DFT-r2SCAN predicts that a neutral Te vacancy (VTe) in Ge5Te6 (space group #12) has a change in total supercell magnetisation on introducing a vacancy of 0.00 μ_B. r2SCAN+rVV10 gives Sb3Se2 (space group #166) an elongation of the Wulff shape of 1.24, a Wulff shape flatness of 1, a Wulff area ratio A_{hkl}/A_total for the dominant form of 56 %, an area-weighted mean surface energy from the Wulff construction of 0.26 J m⁻², a ΔE_f (5 nm particle) of -0.067 eV atom⁻¹ and a sphericity of the equilibrium crystal shape of 0.92. DFT-r2SCAN gives ErPdAs (space group #194) an average volume per atom of 19 Å³/atom. a learned potential (on structures that it relaxed and DFT didn't) gives MnBO3 (space group #15) (ion: Cu, by: interstitial, directions: 1) a ML-potential diffusion barrier for interstitial copper along the most favourable path of 0.283 eV. DFT-r2SCAN predicts that BaNi12B6 (space group R-3m) has an average volume per atom of 10 Å³/atom. In experiments on it, the volume is 10.65 Å³/atom (diffraction). DFT-r2SCAN predicts that HfIrGe(100) surface (space group #62) has a vacuum work function of 3.2 eV. G0W0@r2SCAN, before the exciton gives Li2GeO3 (space group #36) a calculated G0W0 band gap without excitonic effects of 7.00 eV. r2SCAN+rVV10 predicts that KCuTe (space group #129) has a density of 4.82 g/cm^3, a formation energy with respect to competing phases of 71 meV/atom and an energy of cohesion of 3.14 eV atom⁻¹. DFT-r2SCAN predicts that Mg2CdTe3 (space group #9) has a density of 4.40 g/cm^3, a formation energy with respect to competing phases of 2 meV/atom and an energy of cohesion of 2.78 eV atom⁻¹. DFT-HSE06 gives Ag6SiO4(SO4) (space group #141) a calculated direct band gap of 0.91 eV. DFT-r2SCAN predicts that interstitial Li in YHfN2 (space group R-3m) has an E_b of one added Li atom of -3.77 eV, a voltage for inserting one lithium atom of -3.77 V, a relaxation volume of one Li interstitial of 8.2 Å^3 and a ΔM_tot of the cell on adding one Li atom of 0.00 μ_B. r2SCAN+rVV10 predicts that Y4GaSe3 (space group #221) has a ΔH_f of -1.8 eV atom⁻¹. DFT-r2SCAN gives Pr2GeS (space group R-3m) (remark: 4f moments left out) a magnetic moment of 0.0 μ_B/atom. DFT-PBEsol gives Hf4SiC2 (space group Cmcm) an average volume per atom of 15 Å³/atom. r2SCAN+rVV10 gives Eu2Zn2As3 (space group #12) a shear modulus μ of 39 GPa and a Young's modulus of 96 GPa. DFT-r2SCAN gives ZrPd2Cu(121) surface (space group #59) an E_surf of 1.9 J m⁻². DFT-r2SCAN predicts that spinel Y2MgTe4(310) surface has an E_surf of 0.5 J m⁻². DFT-r2SCAN predicts that Sc6FeTe2(10-10) surface (space group #189) has a r2SCAN molecular adsorption energy of CH4 of -0.13 eV. RPA, on RPBE's structures predicts that the (001) surface of Ta4NbC4 (space group I4/m) (sites: 1) has a RPA adsorption energy of H of -0.47 eV, a RPA adsorption energy of N of -2.24 eV and an E_ads(H) − E_ads(N) (RPA) of 1.77 eV. DFT-r2SCAN predicts that Gd3CoAl3Si2 (space group P-62m) has a K_0 of 94 GPa. r2SCAN+rVV10 gives C11b Hf2Cu a ΔH_f of -0.2 eV atom⁻¹. DFT-r2SCAN predicts that CoTh5Se4 (space group I4/m) has an elongation of the Wulff shape of 1.07, a Wulff shape flatness of 1, a Wulff area ratio A_{hkl}/A_total for the dominant form of 35 %, an area-weighted mean surface energy from the Wulff construction of 0.81 J m⁻², a ΔE_f (5 nm particle) of -1.276 eV atom⁻¹ and a sphericity of the equilibrium crystal shape of 0.89. r2SCANh gives NaAg15Al16Se8S24 (space group #1) a ΔH_f of -0.9 eV atom⁻¹. DFT-HSE06 gives Zn7Pt(O2)8 (space group #148) a calculated E_g of 2.9 eV. r2SCAN+rVV10 gives Na2Sn2Se3 (space group #14) a calculated E_g of 1.3 eV. RPBE gives Sc2ZrN3 (space group #71) (compare: elements) a volume calculated with the RPBE functional of 11.90 Å³/atom and a RPBE formation energy of -1.706 eV atom⁻¹. DFT-r2SCAN predicts that Ti3W (space group P21/m) has a magnetic moment of 0.0 μ_B/atom. r2SCAN+U predicts that the (101) surface of MnB2O4 (space group Pbcn) has an E_surf of 0.5 J m⁻². r2SCAN+U+rVV10 gives CuMnVO4 (space group #63) a calculated E_g of 1.2 eV. DFT-r2SCAN predicts that HgInGaS4 (space group #82) has a density of 4.90 g/cm^3, a formation energy with respect to competing phases of 18 meV/atom and an energy of cohesion of 3.15 eV atom⁻¹. RPBE predicts that Ga2SnTe(110) surface (space group #122) (remark: relaxed again to a volume 11% larger than its try's) has an E_ads(C) from RPBE of 3.83 eV. the study of doping limits (r2SCAN+rVV10, against HSE06's band edges) predicts that Ag2CdSnSeS3 (space group #7) has a p-type Fermi level limit above E_v of 0.55 eV and an n-type Fermi-level pinning position below the conduction band edge of 0.136 eV.